Comparing methods with experiment: volume

NH4NaLi2(SO4)2 (C2): calculated: r2SCAN 10.47 Å³/atom | measured: 10.44 Å³/atom (173 K, diffraction)
Bi2I4O13 (P212121): calculated: r2SCAN+rVV10 15.38 Å³/atom; revPBE 18.62 Å³/atom; SCAN 15.77 Å³/atom; PBE 16.84 Å³/atom; HSE06 16.23 Å³/atom; PBE+D3 15.87 Å³/atom; PBE0 16.18 Å³/atom; PBEsol 15.43 Å³/atom | measured: 15.62 Å³/atom (163 K, diffraction)
ZnAu2F8 (P21/c): calculated: r2SCAN+rVV10 13.37 Å³/atom; r2SCAN 14.01 Å³/atom | measured: 14.07 Å³/atom (diffraction)
C8H4O8Pb2 (P-1): calculated: r2SCAN+rVV10 10.77 Å³/atom | measured: 11.03 Å³/atom (293 K, diffraction)
TlCl (Pm-3m): calculated: LDA 25 Å³/atom; PET-OMAD-S (machine-learned potential) 26.75 Å³/atom; B3LYP 31.42 Å³/atom; PBE0 29.09 Å³/atom; LAK 30.02 Å³/atom; r2SCAN+rVV10 27.3 Å³/atom; PBEsol 26.71 Å³/atom; HSE06 29.24 Å³/atom | measured: 29.68 Å³/atom (diffraction)
costibite CoSbS (Pmn21): calculated: PBEsol 16.45 Å³/atom; optB88-vdW 17.39 Å³/atom; MACE-MPA-0 (machine-learned potential) 17.05 Å³/atom; GAM 17.5 Å³/atom; PBE 17.25 Å³/atom; r2SCAN 17.02 Å³/atom; HSE06 16.85 Å³/atom; LDA 16.27 Å³/atom | measured: 17.15 Å³/atom (diffraction)
C3H4N2OS (P21/c): calculated: r2SCAN+rVV10 10.1 Å³/atom | measured: 10.45 Å³/atom (128 K, diffraction)
RbSr(CO3)F (P-6m2): calculated: rev-vdW-DF2 16.65 Å³/atom; MS2 16.65 Å³/atom; r2SCAN 16.6 Å³/atom; SevenNet-0 (machine-learned potential) 17.28 Å³/atom; PBEsol 16.36 Å³/atom; HSE06 16.83 Å³/atom; LDA 15.48 Å³/atom; PBE 17.25 Å³/atom | measured: 16.65 Å³/atom (293 K, diffraction)
orthorhombic CsO4I: calculated: PBEsol 21.08 Å³/atom; PET-OMat-S (machine-learned potential) 23.1 Å³/atom; HSE06 22.49 Å³/atom; r2SCAN 21.22 Å³/atom; r2SCAN+rVV10 20.13 Å³/atom | measured: 21.20 Å³/atom (diffraction)
BaHo2PdO5 (P4/mbm): calculated: r2SCAN 13.64 Å³/atom; PBEsol 13.48 Å³/atom; r2SCANh 13.55 Å³/atom; PBE 13.98 Å³/atom; PET-OMat-S (machine-learned potential) 14.03 Å³/atom | measured: 13.84 Å³/atom (diffraction)
guanine (C5H5N5O) (P21/c): calculated: r2SCAN+rVV10 8.5 Å³/atom | measured: 9.55 Å³/atom (293 K, diffraction); 8.75 Å³/atom (120 K, diffraction)
C7H3BrFNO3 (P21): calculated: r2SCAN+rVV10 11.85 Å³/atom | measured: 12.48 Å³/atom (173 K, diffraction)